First-principles data

Compound, Space group, Case, Theory, Remark, Result, experiment
Pb₂NiWO₆, "Fm-3m, No. 225", +1% uniaxial deformation along [001], DFT (r2SCAN), -, ρ 9.931 g/cm3; nearest-neighbor distance averaged over all atoms 2.113 Å; minimum first-shell distance around Pb 2.801 Å; maximum distance from Pb to its first-shell neighbors 2.820 Å; average transverse strain -0.326 %, -
ZnPtF₆, "R-3, No. 148", +1% uniaxial deformation along [11-20], DFT (PBEsol), -, atomic volume 12.4 Å^3/atom, unstrained ZnPtF6 (R-3): volume = 12.37 Å³/atom (diffraction)
GeSi3O8, C2, on the lattice of SnSi3O8, PBE+rVV10L+U, -, harmonic mean of the directional hole effective masses 2.422 m₀, -
zinc-blende GaN, F-43m, at 6 GPa, DFT (PBE), -, average high-frequency dielectric constant 5.746, "GaN (zinc blende, F-43m) at ambient pressure: electronic permittivity = 5.35 (single crystal, 300 K)"
Al4PAs3, P3m1, -, DFT (PBE), -, formation energy -0.51 eV atom⁻¹, -
Nb₃VO₈, "C2/m, No. 12", -, SevenNet-l3i5 (machine-learned potential), -, "G_VRH 67.18 GPa; Young's modulus (Voigt–Reuss–Hill average) 179.7 GPa; ν_H 0.337; polycrystalline longitudinal sound velocity 7.255 km/s; speed of sound (shear waves, polycrystal) 3.595 km/s; Debye temperature from elastic constants 522.1 K", -
Bi₃SbTe₆, -, "free-standing 2D crystal, both in-plane lattice constants changed by +3%", PBE+D3(BJ), doubtful, ionization potential 4.59 eV, -
ZrTiS2Se2, -, "sheet, +2% uniaxial strain in its plane, at right angles to a shortest lattice vector", DFT (r2SCAN), -, EA 5.53 eV, -
ordered In₀.₅Ga₀.₅S, "P-6m2, No. 187", -, PBE+D3(BJ), -, c13 12.18 GPa; c33 38.16 GPa; c44 10.51 GPa, -
AlB₃N₄, "P-4m2, No. 115", "+3% equibiaxial strain in (110), other strain components zero", SCAN, -, harmonic mean of the directional hole effective masses 0.729 m₀; ΔE vs. the undeformed cell 29.30 meV/atom; average in-plane stress (tensile positive) 21.58 GPa, -
KMnI₃, "P6₃/mmc, No. 194", -, PW91+U, -, largest atomic spin magnetic moment 4.553 μ_B, -
L12 PtCu₃, -, -, vdW-DF-cx, -, atomic volume 12.5 Å^3/atom, -
Ag₆GaSb, "Pmm2, No. 25", "-2.25% strain along the [100] axis, no transverse cell relaxation", SevenNet-l3i5 (machine-learned potential), -, ΔE vs. the undeformed cell 3.166 meV/atom; applied uniaxial stress (σ > 0 for tension) -2.489 GPa, -
Bi, I41/amd, -, PET-OMat-S (machine-learned potential), -, atomic volume 34.7 Å^3/atom, Bi (R-3m): volume = 35.39 Å³/atom (diffraction)
ordered HgSe₀.₅Te₀.₅, "P3m1, No. 156", same cell size and shape as Cd₂SeTe, r²SCAN+D3(BJ), -, calculated electronic band gap 0.00 eV, -
Si₈CGe₇, "Amm2, No. 38", +2% uniaxial deformation along [100], DFT (r2SCAN), -, atomic volume 19.9 Å^3/atom, -